| Crystal | Space group | Method | Volume [Å^3/atom] | observed |
|---|---|---|---|---|
| TiNbWAl | Cmm2, No. 35 | DFT-PBEsol | 16.1 | - |
| TiNBr | R-3m, No. 166 | vdW-DF-cx | 16.0 | TiNBr (Pmmn): volume = 18.26 Å³/atom (diffraction) |
| Gd2S3-type Sc2O3 | - | DFT-PBEsol | 10.1 | Sc2O3 (Ia-3): volume = 11.89 Å³/atom (296 K, diffraction) |
| La3AlO | Pm-3m, No. 221 | optB88-vdW | 25.5 | - |